rev-vdW-DF2 predicts that WMo3Te8 in No. 25 ([100] axis strained uniaxially by +2%) has an electron effective mass m* of 0.52 m₀. DFT-LDA gives Co3NiSi8 in No. 65 (+1% biaxial strain parallel to (001), zero out-of-plane strain) a D(E) averaged from about 0.4 eV below to about 0.4 eV above EF of 0.272 states/eV per atom, a strain energy per atom of 3.305 meV per atom and a mean biaxial stress (tension positive) of 4.342 GPa. PET-MAD-S 1.6 (machine-learned potential) gives an atomically thin sheet of Sn2PtS4Se2 (in-plane εxx = εyy = +1.6%) a strain energy per atom of 5.824 meV per atom and an avg. in-plane σ2D (tension > 0) of 1.436 N/m. DFT (PBEsol) predicts that GeBiGaTe4 in I-4m2 has a D(E) averaged from about 0.2 eV below to about 0.2 eV above EF of 0.559 states/eV per atom. WC predicts that LiBeAs in No. 129 ([100] axis strained uniaxially by -2%) has an electron effective mass m* of 0.29 m₀. DFT-LDA predicts that In3GaP2As2 in Pmm2 (remark: doubtful: the gap is so narrow that the bands may be crossed or inverted) has a calculated bandgap energy of 0.02 eV. PET-OMat-S+D3(BJ) (machine-learned potential) gives WMoS4 in No. 187 a volume of 17.6 Å³ per atom. PBE+D3(BJ) gives Sr2CoO2Br2 in No. 139 a ρ of 5.260 g/cm3, a mean NN distance of 2.446 angstrom, an a-axis length of 4.037 angstrom, a c of 16.50 angstrom and a mean bond length between the Co site and its 4 nearest neighbours of 2.019 angstrom. When it is measured, a = 4.089, c = 16.408 Å (powder X-ray diffraction). SCAN gives double perovskite Ba2YBiO6 in No. 225 (pressure: 2.5 GPa) a calculated bandgap energy of 2.85 eV. DFT (PBEsol) gives B4PAsSb2 in No. 156 a B0 of 125 GPa. DFT (r2SCAN) predicts that Ti2HfCN2 in P3m1 (remark: doubtful: it includes the strain energy of another functional's geometry) has a ΔHf of -1.69 eV atom⁻¹. PW91 gives B2 ScAg in No. 221 a calculated bandgap energy of 0.00 eV. DFT-LDA predicts that Ge2Si in No. 119 (+2% biaxial strain parallel to (001), zero out-of-plane strain) (remark: without LO-TO splitting) has a highest Γ-point phonon frequency of 386 cm-1. DFT (PBEsol) predicts that low-temperature monoclinic barium bismuth oxide in No. 14 has a volume of 16.4 Å³ per atom. When it is measured, the volume is 16.36 Å³/atom (diffraction). DFT (r2SCAN) predicts that TaNbC2 in No. 44 has a D(E) averaged from about 0.2 eV below to about 0.2 eV above EF of 0.790 states/eV per atom and an average band velocity magnitude at EF of 3.232 10⁵ m/s. PET-OMat-S (machine-learned potential) predicts that Cu2SiP2Cl2 in Fmm2 has a minimum optical phonon frequency ω_min at the Γ point (imaginary modes negative) of 10.21 cm-1. DFT (PBEsol) gives Ge3Sn2SiN8 in No. 6 a calculated bandgap energy of 1.43 eV. GW (G0W0 from PBE) predicts that rock-salt NaCl in Fm-3m has a calculated minimum vertical band gap of 8.163 eV. Experimentally, it has a band gap of 8.5 eV (NaCl type). rev-vdW-DF2 gives arsenous iodide in No. 173 a volume of 38.9 Å³ per atom. As measured, AsI3 (R-3) has a volume of 40.19 Å³/atom (diffraction). PW91+U predicts that ScYN2 in No. 187 (pressure: 5 GPa) has a calculated minimum vertical band gap of 0.842 eV. DFT (PBE) gives AlGaS3 in No. 161 a ρ of 3.523 g/cm3, a mean NN distance of 2.408 angstrom, an a-axis length of 6.151 angstrom, a c of 16.65 angstrom and a mean bond length between the Al site and its 6 nearest neighbours of 2.436 angstrom. PET-OMat-S (machine-learned potential) predicts that matlockite-type BaFBr ([110] axis strained uniaxially by -1.2%) has a volume of 26.4 Å³ per atom. Measurements on unstrained BaFBr (P4/nmm) find a volume of 25.20 Å³/atom (diffraction). WC gives TaTi3Si3Ge in No. 6 (remark: doubtful: it includes the strain energy of another functional's geometry) a ΔHf of -0.48 eV atom⁻¹. DFT (PBE) gives Nb2Si3C5 in R3m a D(E) averaged from about 0.2 eV below to about 0.2 eV above EF of 0.378 states/eV per atom.